Simulation summary

Ta2O5 (Pmmn), N at the O position (site 3 of 3), 5% N substitution by HSE06@PBE (remark: doubtful) => calculated maximum bandgap in the neighbourhood of the Fermi energy 2.439 eV, total spin magnetic moment of the cell 1 Bohr magnetons, maximum local spin moment 0.245 Bohr magnetons [measured: undoped Ta2O5 (phase not stated): band gap 4.2 eV (300 K)]
MgZnSiO4 (Imma) by HSEsol => calculated maximum bandgap in the neighbourhood of the Fermi energy 4.646 eV, calculated electronic gap between occupied and empty levels 4.646 eV
MgIn2S4 (I41/amd) by HSE06@PBE => calculated maximum bandgap in the neighbourhood of the Fermi energy 2.699 eV, calculated electronic gap between occupied and empty levels 2.699 eV
Hf4Ni4PbSi3 (P-43m) by LDA => calculated maximum bandgap in the neighbourhood of the Fermi energy 0.570 eV, calculated electronic gap between occupied and empty levels 0.570 eV
ThTi2O6 (C2/c), Hf at the Ti position, 1 out of 8 by HSE06 => calculated maximum bandgap in the neighbourhood of the Fermi energy 4.885 eV, calculated electronic gap between occupied and empty levels 4.885 eV
ScGaN2 (R-3m), neutral O interstitial, 28-atom cell by HSE06 => calculated maximum bandgap in the neighbourhood of the Fermi energy 2.971 eV, calculated electronic gap between occupied and empty levels 2.971 eV
SnGeSi2O8 (Pm), Al at the Si position (site 1 of 2), 25% Al substitution by HSE06 => calculated maximum bandgap in the neighbourhood of the Fermi energy 3.706 eV, calculated electronic gap between occupied and empty levels 0.000 eV
BaCd2P2 (P-3m1), S at the P position, 1 out of 12 by r²SCAN+rVV10 => calculated maximum bandgap in the neighbourhood of the Fermi energy 0.963 eV, calculated electronic gap between occupied and empty levels 0.000 eV [measured: undoped BaCd2P2 (P-3m1): band gap 1.51 eV (extrapolated with Varshni's formula, for 0 K, by photoluminescence)]
Zn2SnGeO6 (R3), neutral Zn antisite on the Ge site, 40-atom supercell by PBE => calculated maximum bandgap in the neighbourhood of the Fermi energy 1.256 eV, calculated electronic gap between occupied and empty levels 0.000 eV
Ba2SrHf3O9 (P2/m), neutral O-site vacancy (site 3 of 4), 30-atom supercell by HSE06@PBE => calculated maximum bandgap in the neighbourhood of the Fermi energy 3.471 eV, calculated electronic gap between occupied and empty levels 1.264 eV
alpha-BeI2 by HSE06 => calculated maximum bandgap in the neighbourhood of the Fermi energy 4.762 eV, calculated electronic gap between occupied and empty levels 4.762 eV
HgZnS2 (P3m1), neutral Hg antisite on the Zn site (site 2 of 3), 36-atom supercell by PBE0@PBE => calculated maximum bandgap in the neighbourhood of the Fermi energy 1.781 eV, calculated electronic gap between occupied and empty levels 1.781 eV
Zn6SSe5 (P3m1) by PBEsol => calculated maximum bandgap in the neighbourhood of the Fermi energy 1.309 eV, calculated electronic gap between occupied and empty levels 1.309 eV
MnTi2SnO6 (R3), neutral Mn-site vacancy, 40-atom supercell by PBEsol => calculated maximum bandgap in the neighbourhood of the Fermi energy 0.889 eV, calculated electronic gap between occupied and empty levels 0.889 eV
Sn4S7Se (Pm) by PBE0 => calculated maximum bandgap in the neighbourhood of the Fermi energy 2.604 eV, calculated electronic gap between occupied and empty levels 2.604 eV
GeBi2Te4, sheet by HSE06@PBE => calculated maximum bandgap in the neighbourhood of the Fermi energy 0.826 eV, calculated electronic gap between occupied and empty levels 0.826 eV